First-principles data

RPBE predicts that cubic O2Th has a shear modulus of a randomly oriented polycrystal of 81.7 GPa, a polycrystalline elastic modulus E of 212 GPa, a Poisson's ratio of a randomly oriented polycrystal of 0.300, a C11 of 339 GPa, a C12 of 96.1 GPa and a C13 of 96.1 GPa. Measurements on it find a shear modulus of 100.6 GPa (ceramic, pore-free), a Young's modulus of 240 GPa (cubic), a Poisson's ratio of 0.29 (ceramic, 298 K, extrapolated to zero porosity), a C11 of 367 GPa (fluorite, single crystal, 300 K, ultrasonic pulse-echo) and a C12 of 106 GPa (fluorite, single crystal). r2SCAN+D4 predicts that InN has a ΔEf of -0.15 eV atom⁻¹. In the lab, InN (P63mc) shows a formation enthalpy of -4.8 kcal/mol (298 K). vdW-DF2 gives alpha-F2HK [No. 140] (remark: without LO-TO splitting) a highest phonon wavenumber at q = 0 (without LO–TO splitting) of 1237 cm⁻¹. As measured, it has a highest zone-centre phonon of 1450 cm⁻¹ (infrared absorption between 90 and 293 K). DFT (r2SCAN) gives brownmillerite-type Ca2Fe2O5 an E_coh of 5.50 eV atom⁻¹. rev-vdW-DF2 gives Hg2O4S [No. 13] a ΔEf of -0.98 eV atom⁻¹. In experiments on Hg2O4S (P2/c), the formation enthalpy is -743.58 kJ/mol (298 K). MS2 gives Y3Sc2Al3O12 [Ia-3d] an average volume per atom of 11.7 Å³/atom. In the lab, it shows a volume of 11.55 Å³/atom (diffraction). MS2 gives gamma-CuI an a-axis lattice constant of 5.971 angstrom. When it is measured, a = 6.034 Å (γ, zincblende, 298 K, neutron powder diffraction). r2SCANh predicts that Si2U [No. 141] has an a-axis lattice constant of 3.949 angstrom and a lattice constant c of 14.594 angstrom. As measured, Si2U (I41/amd) has a = 3.98 Å (X-ray diffraction). DFT-LDA gives wurtzite GaN [P63mc] a compression modulus of 203 GPa. When it is measured, the bulk modulus is 187 GPa (wurtzite, bulk material, high-pressure X-ray diffraction). MS2 gives Na2O11Ta4 [No. 167] a ΔEf of -2.78 eV atom⁻¹. BLYP predicts that calcite-type CCoO3 has a Co spin moment of 2.50 Bohr magnetons. DFT (r2SCAN) gives monoclinic BiMnO3 [No. 15] a magnetization M of 0.80 μB per atom. Measurements on it find a saturation moment per atom of 0.784 μB (monoclinic distorted perovskite, magnetization). DFT (r2SCAN) predicts that CoO6Sb2 [No. 136] has an average volume per atom of 11.3 Å³/atom. Measurements on it find a volume of 11.14 Å³/atom (diffraction). SCAN predicts that AlB2-type TiB2 [P6/mmm] has an a-axis lattice constant of 3.017 angstrom and a lattice constant c of 3.221 angstrom. When TiB2 (P6/mmm) is measured, a = 3.025, c = 3.226 Å (X-ray powder diffraction). vdW-DF3-opt2 predicts that Pt5Se4 [P21/c] has a ΔEf of -0.30 eV atom⁻¹. Measurements on it find a formation enthalpy of -265.4 kJ/mol (298 K). r2SCAN0 predicts that O3ScSm [No. 62] has an optical permittivity ε_opt of 3.99.